When undoped ZnSnO3 (R-3) is measured, the band gap is 3.7 eV (powder, optical absorption). We ran revPBE0 on a Re_Zn center in ilmenite-type ZnSnO3 (1 in 8) (remark: doubtful) and found that its calculated largest gap near E_F is 2.031 eV.

When a Se_Te center (next to 2 Hg and 2 Mg) in MgHg2Te3 (No. 8) (1 in 18) is calculated with HSE06, the calculated largest gap near E_F is 1.035 eV and the calculated electronic gap between occupied and empty levels is 1.035 eV.

We ran r²SCAN+SOC on a Cu_Zn center in MgCdZn2Te4 (No. 38) (1 in 8) and found that its calculated largest gap near E_F is 1.336 eV and its calculated electronic gap between occupied and empty levels is 0.000 eV.

We ran r²SCAN+D3(BJ)-ATM on RbSr2BiO5 (No. 71) and found that its calculated largest gap near E_F is 1.806 eV and its calculated electronic gap between occupied and empty levels is 1.806 eV.

When a Na_Sr center (3-fold site) in Sr7H12Cl2 (No. 174) (1 in 14) is calculated with HSE06, the calculated largest gap near E_F is 4.733 eV, the calculated electronic gap between occupied and empty levels is 0.000 eV, the total spin moment m_s of the cell is 1 μB and the maximum spin magnetic moment on a single atom is 0.026 μB.

When a neutral Ca_Ba center (site 2 of 2) in ordered Ba0.75Ca0.25Te (No. 65) (32-atom cell) is calculated with HSE06, the calculated largest gap near E_F is 2.290 eV and the calculated electronic gap between occupied and empty levels is 2.290 eV.

In the lab, undoped AgAlO2 (Pna21) shows a band gap of 2.95 eV (powder). We ran GW (G0W0 from r²SCAN) on an Au_Ag center in AgAlO2 (No. 194) (1 in 8) and found that its calculated largest gap near E_F is 2.537 eV and its calculated electronic gap between occupied and empty levels is 2.537 eV.

We ran HSE06 on a neutral Ge_i center in VGeO4 (No. 82) (30-atom cell) (remark: doubtful) and found that its calculated largest gap near E_F is 2.362 eV.

We ran LDA on a neutral v_B center in Al2BAs3 (No. 119) (30-atom cell) and found that its calculated largest gap near E_F is 0.871 eV and its calculated electronic gap between occupied and empty levels is 0.000 eV.

When MgCd2Hg4Te7 (No. 8) is calculated with B3LYP, the calculated largest gap near E_F is 1.048 eV and the calculated electronic gap between occupied and empty levels is 1.048 eV.

We ran HSE06 on an Ag_Bi center in Bi2O2Se (No. 139) (1 in 10) and found that its calculated largest gap near E_F is 0.846 eV and its calculated electronic gap between occupied and empty levels is 0.538 eV.

As measured, undoped Tl2HgSnSe4 (I-42m) has a band gap of 1.26 eV. When an Ag_Hg center in Tl2HgSnSe4 (No. 121) (1 in 4) is calculated with MVS, the calculated largest gap near E_F is 0.978 eV and the calculated electronic gap between occupied and empty levels is 0.000 eV.

When a Ba_Rb center in Rb2LiAlH6 (No. 225) (1 in 8) is calculated with BLYP+D3, the calculated largest gap near E_F is 2.557 eV and the calculated electronic gap between occupied and empty levels is 0.000 eV.

We ran HSE06 on BaYBSe4 (P21/m) and found that its calculated largest gap near E_F is 2.121 eV and its calculated electronic gap between occupied and empty levels is 2.121 eV.

We ran DD-PBE0 on scheelite SrWO4 and found that its calculated largest gap near E_F is 7.289 eV and its calculated electronic gap between occupied and empty levels is 7.289 eV.

When an I_Se center in Zn3SSeTe (No. 44) (1 in 5) is calculated with LDA, the calculated largest gap near E_F is 0.850 eV and the calculated electronic gap between occupied and empty levels is 0.000 eV.

When KNa2PO3S (No. 8) is calculated with LDA, the calculated largest gap near E_F is 3.752 eV and the calculated electronic gap between occupied and empty levels is 3.752 eV.

In experiments on undoped ZnTe (F-43m), the band gap is 2.3 eV (bulk). When a Sc_Zn center in cubic ZnTe (1 in 16) is calculated with HSE06, the calculated largest gap near E_F is 1.965 eV, the calculated electronic gap between occupied and empty levels is 0.164 eV, the total spin moment m_s of the cell is 1 μB and the maximum spin magnetic moment on a single atom is 0.650 μB.

We ran DD-r²SCANH on a neutral H_i center in tetragonal Na3SbS4 (No. 114) (32-atom cell) and found that its calculated largest gap near E_F is 1.901 eV, its calculated electronic gap between occupied and empty levels is 1.901 eV, its total spin moment m_s of the cell is 1 μB and its maximum spin magnetic moment on a single atom is 0.215 μB.

When a Cr_Sc center in thortveitite (Sc2Si2O7) (No. 12) (1 in 8) is calculated with r²SCAN+rVV10, the calculated largest gap near E_F is 3.294 eV and the calculated electronic gap between occupied and empty levels is 3.294 eV.

We ran HISS on a neutral Te vacancy (next to 3 Ga) in InGa2TeSe2 (P1) (36-atom cell) and found that its calculated largest gap near E_F is 1.254 eV and its calculated electronic gap between occupied and empty levels is 1.254 eV.

When CuBiHfS4 (No. 74) is calculated with DD-RSH-CAM, the calculated largest gap near E_F is 1.249 eV and the calculated electronic gap between occupied and empty levels is 1.249 eV.

When a neutral v_In center in InGaAl2N4 (No. 121) (40-atom cell) is calculated with HSE06, the calculated largest gap near E_F is 0.995 eV, the calculated electronic gap between occupied and empty levels is 0.872 eV, the total spin moment m_s of the cell is 3 μB and the maximum spin magnetic moment on a single atom is 0.556 μB.

As measured, undoped Gd2O3 (bixbyite, Ia-3) has a band gap of 5.3 eV. We ran r²SCAN0 on an Er_Gd center (site 2 of 2) in cubic Gd2O3 (1 in 16) (remark: doubtful) and found that its calculated largest gap near E_F is 6.060 eV.